DFT results

At the r2SCAN meta-GGA level, Cu3Au-type Pd3Pb shows a formation energy of -0.32 eV atom⁻¹. As measured, Pd3Pb (Pm-3m) has a formation enthalpy of -118 kJ/mol (give or take 0.032, by direct synthesis calorimetry).
At the r2SCAN meta-GGA level, tetragonal Ag1 P1 Rh5 in P4/mmm shows a formation energy of -0.12 eV atom⁻¹.
At the DFT (PBEsol) level, orthorhombic Cu6 Pt1 in Fmmm shows a formation energy of 0.03 eV atom⁻¹.
According to r2SCAN meta-GGA, triclinic Hf2 N4 Nb1 V1 in P-1 (P-1 configuration, 80% heteroatomic pairs) has a formation energy of -1.56 eV atom⁻¹.
At the r2SCAN+D3(BJ)-ATM level, monoclinic K1 O3 Ru1 in P21/c (remark: doubtful: it includes the strain energy of another functional's geometry) shows a formation energy of -1.35 eV atom⁻¹.
At the AM05 level, orthorhombic Ge1 Ta1 W2 in Ama2 (remark: doubtful: it includes the strain energy of another functional's geometry) shows a formation energy of -0.07 eV atom⁻¹.
At the HSE06 hybrid DFT level, RhAgCu2 in Pmm2 shows a formation energy of 0.12 eV atom⁻¹.
According to optPBE-vdW, Ir2Pt2Cu3 in C2/m (remark: doubtful: it includes the strain energy of another functional's geometry) has a formation energy of 0.05 eV atom⁻¹.
At the DFT (PBEsol) level, hexagonal Ca1 Cu1 O1 S1 in P63mc shows a formation energy of -1.53 eV atom⁻¹.
According to vdW-DF2, rhombohedral Ba1 Bi2 O4 in R-3m has a formation energy of -1.90 eV atom⁻¹.
At the r2SCAN meta-GGA level, monoclinic Cd3 Mg1 Te4 in P21/m shows a formation energy of -0.53 eV atom⁻¹.
At the PET-MAD-S 1.6 (machine-learned potential) level, rhombohedral Mg2 S1 Se4 Zn3 in R3m shows a formation energy of -1.12 eV atom⁻¹.
At the vdW-DF-C09 level, orthorhombic Ba3 O5 Ru1 in Immm (remark: doubtful: it includes the strain energy of another functional's geometry) shows a formation energy of -2.60 eV atom⁻¹.
According to MS1, orthorhombic O4 P1 V1 in Cmcm (remark: doubtful: it includes the strain energy of another functional's geometry) has a formation energy of -1.95 eV atom⁻¹.
According to LAK, hexagonal Co2 Sn1 in P63/mmc (remark: doubtful: it includes the strain energy of another functional's geometry) has a formation energy of 0.45 eV atom⁻¹.
At the DFT (PBEsol) level, monoclinic Be4 Cd1 S1 Te6 Zn2 in Cm shows a formation energy of -0.40 eV atom⁻¹.
According to DFT (PBEsol), Ti3Cr5 in Cmmm has a formation energy of 0.08 eV atom⁻¹.
At the DFT (PBEsol) level, trigonal F6 Mn1 Pb1 Zn1 in P312 shows a formation energy of -2.25 eV atom⁻¹.
At the HSE06 hybrid DFT level, rhombohedral Al1 Cr2 Lu1 O6 in R3 shows a formation energy of -2.82 eV atom⁻¹.
According to HSE06 hybrid DFT, rhombohedral Pd2 Ru1 Sc4 Zn1 in R-3m has a formation energy of -0.83 eV atom⁻¹.
According to rSCAN, trigonal Co1 Cu1 Sn2 in P-3m1 (remark: doubtful: it includes the strain energy of another functional's geometry) has a formation energy of 0.08 eV atom⁻¹.
According to optPBE-vdW, rhombohedral Mg3 O6 Sc2 in R3m (remark: doubtful: it includes the strain energy of another functional's geometry) has a formation energy of -3.25 eV atom⁻¹.
According to r2SCAN meta-GGA, monoclinic Ga1 La2 Ni1 O6 in C2/m (FM state) has a formation energy of -2.75 eV atom⁻¹.
At the DFT (PBEsol) level, tetragonal dicalcium manganate (Ca2MnO4) in I4/mmm (remark: not the ground state) shows a formation energy of -2.59 eV atom⁻¹.